A neutral molybdenum vacancy (Vac_Mo) in trigonal TiV2MoN4 in P3m1 (32-site supercell, all Δμ = 0 relative to the elemental phases) was studied in PET-OMat-S (machine-learned potential), where its formation enthalpy equals 2.1 eV.
Measurements on Ta (bcc, Im-3m) find a mean surface energy of 2.8 J/m². The (311) facet of cubic Ta in Im-3m (film 5.4 angstroms in thickness) was studied in PET-MAD-S 1.6 (machine-learned potential), where its surface formation energy equals 3.1 J/m2.
Within r2SCAN+D3(BJ), a neutral silicon-on-gold antisite defect (Si_Au) in cubic V6AuSi in Pm-3 (32-site supercell, all Δμ = 0 relative to the elemental phases) (remark: doubtful: it includes the strain energy of another functional's geometry) is found to have a formation enthalpy of -1.9 eV.
Within HSE, the (010) facet of orthorhombic ZnGaNO in Pmc21 (film 5.6 angstroms in thickness) is found to have an electron affinity χ of 3.7 eV.
Within r2SCAN+D3(BJ), trigonal MgBeZnTe3 in P3m1 is found to have a direction-averaged hole mass m_h (harmonic mean) of 0.313 m₀.
The (100) facet of orthorhombic Co3B in Pnma (film 10.2 angstroms in thickness) was studied in r²SCAN, where its surface formation energy equals 2.9 J/m2.
Within HSE, the (11-20) facet of hexagonal CaLaPd4Ga2 in P-6m2 (film 6.5 angstroms in thickness) (remark: doubtful: it includes the strain energy of another functional's geometry) is found to have a surface formation energy of 1.1 J/m2.
A neutral Pd-on-Sb antisite in Hf3Zr3PdSb2 in P31m (27-atom cell) was studied in r²SCAN, where its average displacement of first-nearest-neighbor atoms away from the defect site equals -0.046 Å and its max. displacement of host atoms equals 0.061 Å.
Within GGA-PBEsol, a thin (100)-oriented layer of NbPt (~9 Å thick, outermost Nb replaced by V) is found to have a workfunction of 4.7 eV.
Within r²SCAN, a neutral scandium vacancy (V_Sc) (site 3 of 5) in tetragonal Sc12ZrAl3 in P4/mmm (calculated in a cell of 32 atoms) is found to have an average displacement of first-nearest-neighbor atoms away from the defect site of -0.075 Å and a max. displacement of host atoms of 0.152 Å.
tetragonal V5Al4 in I4/mmm was studied in r²SCAN, where its electronic density of states near the Fermi level (within about 0.4 eV) equals 0.600 states/eV per atom.
Within r2SCAN+rVV10, the (100) facet of orthorhombic SrNi2Si in Pmmn (film 7.9 angstroms in thickness) (remark: doubtful) is found to have an electronic density of states near the Fermi level (within about 0.2 eV) of 0.485 states/eV per atom.
A neutral molybdenum-on-niobium antisite defect (Mo_Nb) in tetragonal NbMo4Pt2Cu in P-4m2 (calculated in a cell of 32 atoms) was studied in r²SCAN, where its electronic density of states near the Fermi level (within about 0.4 eV) equals 0.705 states/eV per atom.
hexagonal ZrN in P-62m was studied in HSE, where its electronic density of states near the Fermi level (within about 0.4 eV) equals 0.449 states/eV per atom.
Experiment gives YTaO4 (P2/c) an optical gap of 5.1 eV (at an unstated temperature, from absorption and luminescence, on a powder). A lead-for-tantalum substitution (Pb_Ta) in M'-YTaO4 (1/4 substitution) was studied in N12, where its calculated widest band gap in the vicinity of the Fermi level equals 2.671 eV and its calculated E_LUMO − E_HOMO equals 0.000 eV.
Within r²SCAN, monoclinic AcHO2 in P21/m is found to have an electron effective mass m* of 0.40 m₀.
Within BEEF-vdW, the (100) facet of tetragonal ordered Cd0.6Zn0.4Se0.2Te0.8 in I-4m2 (film 6.6 angstroms in thickness) is found to have an electron affinity χ of 4.2 eV.
Within r²SCAN, triclinic SrNi10Au2B6 in P1 (two widely spaced dopants) is found to have a closest separation of the Au atom pair of 4.147 Å.
Within GGA-PBEsol, the neutral hydrogen interstitial (H_i) in trigonal Pd2AuTe6 in P-31m (calculated in a cell of 27 atoms) is found to have an electronic density of states near the Fermi level (within about 0.4 eV) of 0.509 states/eV per atom.
monoclinic Nb3Mo9S6As2Se16 in Cm (two widely spaced dopants) was studied in HISS (remark: doubtful: it includes the strain energy of another functional's geometry), where its pair interaction energy E_int (negative values indicate attraction) equals -0.085 eV.
The (010) facet of monoclinic ScCoTiSi2 in C2/m (film 7.7 angstroms in thickness) was studied in GAM, where its electronic density of states near the Fermi level (within about 0.2 eV) equals 1.012 states/eV per atom.
monoclinic Ca6Sc2N2BiSb3 in C2 was studied in GAM, where its heat of formation equals -0.7 eV atom⁻¹.
Within HSE, the (100) surface of Cs2CdAsH in P21/m (21.7 Å film) is found to have a calculated lowest direct bandgap of 1.645 eV.
Within EAM (force field), monoclinic TiPt4Au4 in Cm is found to have a volume per atom of 16 Å³/atom.